Computed values

(100)-oriented Ag₂CuSn surface (Pmmn), d_slab = 9.4 Å by PBE -> electron work function 4.47 eV
titanium monoselenide, (100) slab, ~10 Å thick by PBEsol -> density of electronic states g(E) within roughly 0.2 eV on either side of the Fermi level 0.805 states/eV per atom
LaRhSi3 (I4mm) by rev-vdW-DF2 -> density of electronic states g(E) within roughly 0.2 eV on either side of the Fermi level 0.337 states/eV per atom
brucite H₂MgO₂ (P3̄m1), neutral Mg monovacancy (VMg), 45-site supercell by r2SCAN+rVV10 -> net spin magnetic moment per cell 2 μB, largest local magnetic moment (spin contribution) 0.092 μB
In3Ga2AlAs6 (P3m1) by PBEsol -> a 4.159 Å, lattice parameter c 20.43 Å
NiAs-type nickel antimonide, neutral Ni monovacancy (VNi), supercell size: 48 atoms, chemical potential limit: Sb-rich by LDA (remark: doubtful: it includes the strain energy of another functional's geometry) -> E_form 0.29 eV
vanadium diselenide, freestanding sheet by HSE06 (remark: doubtful: this k-mesh is coarse for a metal) -> electron work function 4.87 eV
D88 pentatitanium trisilicide by revPBE -> density of electronic states g(E) within roughly 0.4 eV on either side of the Fermi level 0.686 states/eV per atom
(010)-oriented MgZn₃O₄ surface (Amm2), d_slab = 4.0 Å by PBEsol+D3(BJ) -> calculated energy gap 0.00 eV [lab value: MgZn3O4 (alloy, P63mc): band gap 3.83 eV (film, optical absorption)]
(100)-oriented chalcostibite copper antimony disulfide surface, d_slab = 6.0 Å by PBE -> IP 5.02 eV [lab value: CuSbS2 (Pnma): ionisation energy 4.98 eV (thermally treated, after in vacuo surface cleaning, residual Na and oxide, XPS)]
Y₄SeSTe₄ (Imm2), neutral O interstitial (Oᵢ), 30-site supercell by r2SCAN -> displacement d_max of the most displaced host atom 1.996 Å
arsenic(III) oxide (P2₁/c), freestanding sheet, 1 ML by r2SCAN+rVV10 -> electron affinity χ 2.17 eV
NaGaS₂ (I4̄2d), Mn-for-Na substitution (MnNa), site fraction 1/8 by PBEsol -> net spin magnetic moment per cell 4.074 μB, largest local magnetic moment (spin contribution) 3.733 μB
nickel orthosilicate spinel, Al-for-Ni substitution (AlNi), site fraction 1/8 by vdW-DF-C09 (remark: doubtful: it includes the strain energy of another functional's geometry) -> ΔE_sub -4.59 eV
HfSeTe, As-for-Te substitution (AsTe) in a sheet, dopant: As, 8.33% by WC -> electron work function 5.02 eV
Al4PAs3 (Pmm2) by r2SCAN -> calculated maximum bandgap in the neighbourhood of the Fermi energy 1.690 eV, calculated gap between the highest occupied and lowest unoccupied levels 1.690 eV
marcasite iron ditelluride (Pnnm) by r2SCAN (remark: doubtful: it includes the strain energy of another functional's geometry) -> heat of formation -0.06 eV/atom [lab value: formation enthalpy -17.3 kcal/mol, or -0.25 eV/atom (ε, 298 K)]
(110)-oriented TiTaC₂ surface (P4/mmm), d_slab = 11.0 Å by optB88-vdW -> electron work function 4.06 eV
Mo₂Se₂TeS, freestanding sheet by PBE -> calculated gap between the highest occupied and lowest unoccupied levels 0.000 eV
WGeSi, (100) slab, ~8 Å thick by PBEsol -> density of electronic states g(E) within roughly 0.2 eV on either side of the Fermi level 0.556 states/eV per atom
BaPbS2 (R-3m), (11-20) surface, 4.3 Å film by HSE06@PBE -> calculated energy gap 3.22 eV
(010)-oriented S-phase MgCuAl₂ surface, d_slab = 9.2 Å by r2SCAN (remark: doubtful: it includes the strain energy of another functional's geometry) -> γ_surf 1.12 J/m²
Cd₃ZnSe₄ (P4̄3m), As-for-Se substitution (AsSe), site fraction 1/16 by PBE+D3(BJ) (remark: doubtful: it includes the strain energy of another functional's geometry) -> ΔE_sub 2.05 eV
HfZr3S8 (P1), neutral F interstitial, 24-atom cell, from the pure elements by r2SCAN (remark: doubtful: it includes the strain energy of another functional's geometry) -> E_form -1.74 eV